LDA run on Mg2AsO5 (Pnnm) finished: calculated band gap Eg = 0.00 eV
PBEsol run on alpha-LiAlO2 finished: E_f = -2.79 eV atom⁻¹; vs experimental value: LiAlO2 (γ, P41212): formation enthalpy -1188.7 kJ/mol, or -3.0799 eV/atom (298.15 K, solution calorimetry)
PBE+D3(BJ) run on Ta3RuS7Se (P3m1) finished: cell volume per atom = 18.1 Å3/atom
MACE-MPA-0+D3(BJ) (machine-learned potential) run on ZrPtS4 (P3m1) finished: elastic stiffness c44 = 6.64 GPa, VRH Poisson's ratio = 0.300
GLLB-SC run on WMoS3Se, sheet, +0.8% uniaxial strain in its plane, at right angles to a shortest lattice vector finished: electron effective mass m* = 0.37 mₑ
PBEsol run on Pb2ZrTiO6 (I4/m), (110) plane strained biaxially by +2% (remark: doubtful) finished: electron effective mass m* = 0.88 mₑ
r2SCAN run on NiTiO3 (R3c), -2% biaxial strain in the (0001) plane finished: lattice strain perpendicular to the (0001) planes = 1.926 %
r2SCAN run on BiSbO4 (P-4m2), P = 10 GPa finished: cell volume per atom = 12.0 Å3/atom; vs experimental value: BiSbO4 (C2/c) at ambient pressure: volume 12.86 Å³/atom (293 K, diffraction)
PBE run on ZnSn2O3, two-dimensional structure finished: CBM depth below vacuum = 2.89 eV
rigid-ion Morse (force field) run on Ge2SnSiO8 (Immm) finished: Voigt–Reuss–Hill shear modulus = 140.1 GPa, Young's modulus E in the Hill approximation = 355.9 GPa, VRH Poisson's ratio = 0.271, longitudinal acoustic velocity (polycrystalline average) = 8.668 km s⁻¹, transverse acoustic velocity vT in polycrystalline form = 4.862 km s⁻¹, elastic Debye temperature θD = 752.5 K
rVV10 run on SnReS4 (P-6m2) finished: density = 5.759 g cm⁻³, average nearest-neighbor distance = 2.533 angstrom, unit cell dimension a = 3.477 angstrom, lattice parameter c = 11.93 angstrom, mean distance between the rhenium site and the 6 closest atoms = 2.461 angstrom
HSEsol run on α-NaOH (Cmcm), -1.5% [100] uniaxial strain, lateral dimensions fixed finished: calculated lowest direct band-gap energy E_dir = 4.466 eV
MACE-MPA-0 (machine-learned potential) run on Y2ScAlN4 (R3m) (remark: without LO-TO splitting) finished: maximum zone-center phonon frequency (no LO-TO splitting) = 619 1/cm
PBEsol run on Au8S (Immm), started as Imm2 finished: density of states within about 0.2 eV of the Fermi energy = 0.333 states/eV per atom, relative energy E_rel (reference: Immm structure) = 0.000 meV atom⁻¹
r2SCAN run on PbZrO3 (P4mm) finished: relative energy E_rel (reference: Pm-3m structure) = -41.18 meV atom⁻¹
SevenNet-l3i5 (machine-learned potential) run on AuZnAl (F-43m) finished: E_f = -0.30 eV atom⁻¹
PBE0@PBE run on Y3AlN4 (Cmmm), ordered Immm structure with 42% unlike-atom pairs finished: calculated band gap Eg = 2.15 eV
HSE03 run on Hf3VS8 (P-3m1), under biaxial strain of +2% in the (0001) plane, other dimensions fixed finished: largest atomic spin magnetic moment = 1.160 Bohr magnetons
optB88-vdW run on BiIr2NbS8 (Pmn21) (remark: doubtful: it includes the strain energy of another functional's geometry) finished: E_f = -0.61 eV atom⁻¹
PBEsol run on NiCu2Zn (P4/mmm), P = 4.5 GPa finished: unit cell dimension a = 3.513 angstrom, lattice parameter c = 3.615 angstrom, density = 9.349 g cm⁻³, average nearest-neighbor distance = 2.484 angstrom, shortest Zn nearest-neighbour distance = 2.484 angstrom, d_max from Zn to its first coordination shell = 2.520 angstrom; vs experimental value: NiCu2Zn (P4/mmm) at ambient pressure: a = 3.635, c = 3.635 Å (diffraction)
HSE06 run on TiWO5 (Pmn21) finished: calculated band gap Eg = 2.45 eV
PBE+U run on Mn2SbFeO6 (P21/c) finished: E_f = -1.91 eV atom⁻¹
r2SCAN run on K2WOF4 (Cmcm) finished: density = 4.292 g cm⁻³, average nearest-neighbor distance = 2.155 angstrom, unit cell dimension a = 6.139 angstrom, cell parameter along the b axis = 13.90 angstrom, lattice parameter c = 6.419 angstrom, average distance from the W site to the atoms in its nearest-neighbour shell = 1.716 angstrom
MACE-MPA-0 (machine-learned potential) run on TaAs (I41md), (001) plane strained biaxially by +0.5% (remark: without LO-TO splitting) finished: maximum zone-center phonon frequency (no LO-TO splitting) = 253 1/cm; vs experimental value: unstrained TaAs (non-centrosymmetric body-centred tetragonal, I41md): highest zone-centre phonon 260.9 cm⁻¹ (single crystal, 300 K, polarized Raman scattering)